{"compound": "CrMoNb₂N₄", "space_group": "#6", "system": "neutral missing N atom (next to 3 Mo and 3 Nb), 32-atom cell", "method": "BEEF-vdW", "N(E) within ~0.4 eV of EF [states/eV per atom]": 0.403, "total magnetic moment per cell [Bohr magnetons]": 0.068, "largest local magnetic moment (spin contribution) [Bohr magnetons]": 2.250}
{"compound": "Ta2NbIn2Se6", "space_group": "R32", "method": "DFT (PBEsol)", "N(E) within ~0.4 eV of EF [states/eV per atom]": 0.339, "shear modulus (VRH average) [GPa]": 34.38, "Young's modulus E in the Hill approximation [GPa]": 85.42, "C11 [GPa]": 129.2, "C12 [GPa]": 32.51, "C13 [GPa]": 24.06}
{"compound": "BiPt₈PdSc₂", "space_group": "#139", "system": "far pair", "method": "BEEF-vdW", "N(E) within ~0.4 eV of EF [states/eV per atom]": 0.527}
{"compound": "Sn₄Pd₃IrCa₂", "space_group": "#115", "system": "Mg-for-Ca substitution, 1 in 8", "method": "HSE06 hybrid DFT", "N(E) within ~0.4 eV of EF [states/eV per atom]": 0.359}
{"compound": "C49 ZrSi₂", "system": "Fe-for-Si substitution (next to 2 Si and 6 Zr), 1 in 36", "method": "HSE06 hybrid DFT", "N(E) within ~0.4 eV of EF [states/eV per atom]": 0.177, "spin polarization near the Fermi level [%]": 0.36, "total magnetic moment per cell [Bohr magnetons]": 3.561, "largest local magnetic moment (spin contribution) [Bohr magnetons]": 3.164}
{"compound": "W₃TiO₈", "space_group": "#3", "method": "vdW-DF-cx", "N(E) within ~0.4 eV of EF [states/eV per atom]": 0.429}
{"compound": "Ga₂AgPtSr", "space_group": "#67", "method": "HSE06 hybrid DFT", "N(E) within ~0.4 eV of EF [states/eV per atom]": 0.455}
{"compound": "Sn₂Sc₂Mg", "space_group": "#127", "system": "neutral missing Mg atom, 30-atom cell", "method": "r2SCAN meta-GGA", "N(E) within ~0.4 eV of EF [states/eV per atom]": 0.553}
{"compound": "NpB2", "space_group": "P6/mmm", "method": "OFR2", "N(E) within ~0.4 eV of EF [states/eV per atom]": 0.843, "largest local magnetic moment (spin contribution) [Bohr magnetons]": 1.886}
{"compound": "Cr₃V₂", "space_group": "#139", "system": "neutral missing Cr atom (14-fold site), 25-atom cell", "method": "optB88-vdW", "N(E) within ~0.4 eV of EF [states/eV per atom]": 0.941}
{"compound": "Ga₆PdBa", "space_group": "#123", "method": "r2SCAN+SOC", "N(E) within ~0.4 eV of EF [states/eV per atom]": 0.295}
{"compound": "ordered Hf₀.₅Ti₀.₅VSe₄", "system": "neutral Hf on the vanadium site in a sheet, 36-atom cell", "method": "r2SCAN meta-GGA", "N(E) within ~0.4 eV of EF [states/eV per atom]": 0.357}
{"compound": "ZnZr₂N", "space_group": "#166", "system": "Ti-for-Zr substitution, 1 in 14", "method": "DFT (PBEsol)", "N(E) within ~0.4 eV of EF [states/eV per atom]": 0.497}
{"compound": "SnTe₂", "space_group": "#139", "system": "Bi-for-Sn substitution, 1 in 10", "method": "N12", "N(E) within ~0.4 eV of EF [states/eV per atom]": 0.556}
{"compound": "Sn₃Zr₂S₅Se₅", "space_group": "#1", "system": "P-for-S substitution (site 1 of 5), 1 in 10", "method": "rVV10", "N(E) within ~0.4 eV of EF [states/eV per atom]": 0.352}
{"compound": "Ti₃N", "space_group": "#167", "system": "vanadium-for-Ti substitution, 1 in 24", "method": "DFT (PBEsol)", "N(E) within ~0.4 eV of EF [states/eV per atom]": 0.792}
{"compound": "SnFe₃", "space_group": "#225", "method": "DFT-LDA", "N(E) within ~0.4 eV of EF [states/eV per atom]": 0.928, "spin polarization near the Fermi level [%]": -37.04, "largest local magnetic moment (spin contribution) [Bohr magnetons]": 2.551, "measured": "SnFe3 (P63/mmc): ordered moment = 2.27 μB (single crystal, for Fe, 2 K, SQUID saturation magnetisation per Fe)"}
{"compound": "Hf₂O", "space_group": "#58", "system": "N-for-O substitution, 1 in 8", "method": "DFT (PBEsol)", "N(E) within ~0.4 eV of EF [states/eV per atom]": 0.404}
{"compound": "BaMg4Ge3", "space_group": "P4/mmm", "method": "HISS", "N(E) within ~0.4 eV of EF [states/eV per atom]": 0.091}
{"compound": "Pt₃CoSe₈", "space_group": "#166", "system": "Pd-for-Pt substitution, 16.7% Pd", "method": "r2SCAN+rVV10", "N(E) within ~0.4 eV of EF [states/eV per atom]": 0.355}
{"compound": "Al₂ScLa", "space_group": "#225", "system": "Y-for-Sc substitution, 1 in 8", "method": "HSE12s", "N(E) within ~0.4 eV of EF [states/eV per atom]": 0.369}
{"compound": "Ba4Sc3O10", "space_group": "I4/mmm", "system": "neutral Ba vacancy (9-fold site), 34-atom cell", "method": "HSE12", "N(E) within ~0.4 eV of EF [states/eV per atom]": 0.610}
{"compound": "Ir₂WV", "space_group": "#123", "system": "neutral He interstitial defect, 32-atom cell", "method": "HSE06 hybrid DFT", "N(E) within ~0.4 eV of EF [states/eV per atom]": 0.534}
{"compound": "Au₂YSi₂", "space_group": "#139", "system": "Sb-for-Si substitution, 1 in 10", "method": "rMS-RPBEl", "N(E) within ~0.4 eV of EF [states/eV per atom]": 0.228}
{"compound": "Al₇Mg₂Ba₃", "space_group": "#12", "system": "Li-for-Mg substitution, 1 in 6", "method": "HSE06 hybrid DFT", "N(E) within ~0.4 eV of EF [states/eV per atom]": 0.376}
{"compound": "Mo₆W₅Ta", "space_group": "#71", "system": "neutral missing Mo atom (next to 2 Ta and 6 W), 24-atom cell", "method": "rev-vdW-DF2", "N(E) within ~0.4 eV of EF [states/eV per atom]": 0.535}
{"compound": "YLa₃Sb₄", "space_group": "#65", "system": "neutral O interstitial defect, 32-atom cell", "method": "HSE06 hybrid DFT", "N(E) within ~0.4 eV of EF [states/eV per atom]": 0.085}
{"compound": "Ga₄CuAu₃Sr₂", "space_group": "#21", "method": "optB88-vdW", "N(E) within ~0.4 eV of EF [states/eV per atom]": 0.457}
{"compound": "W₃V₂CN₄", "space_group": "#156", "system": "neutral missing N atom (site 3 of 4), 40-atom cell", "method": "HISS", "N(E) within ~0.4 eV of EF [states/eV per atom]": 0.149}
{"compound": "pyrite-type PdF₂", "method": "r2SCAN+rVV10", "N(E) within ~0.4 eV of EF [states/eV per atom]": 0.734}
{"compound": "In₃AgAu₃Pd₂", "space_group": "#189", "system": "neutral In on the Au site, 27-atom cell", "method": "HSE06 hybrid DFT", "N(E) within ~0.4 eV of EF [states/eV per atom]": 0.259}
{"compound": "SnInRu₂", "space_group": "#123", "method": "HSE06 hybrid DFT", "N(E) within ~0.4 eV of EF [states/eV per atom]": 0.264}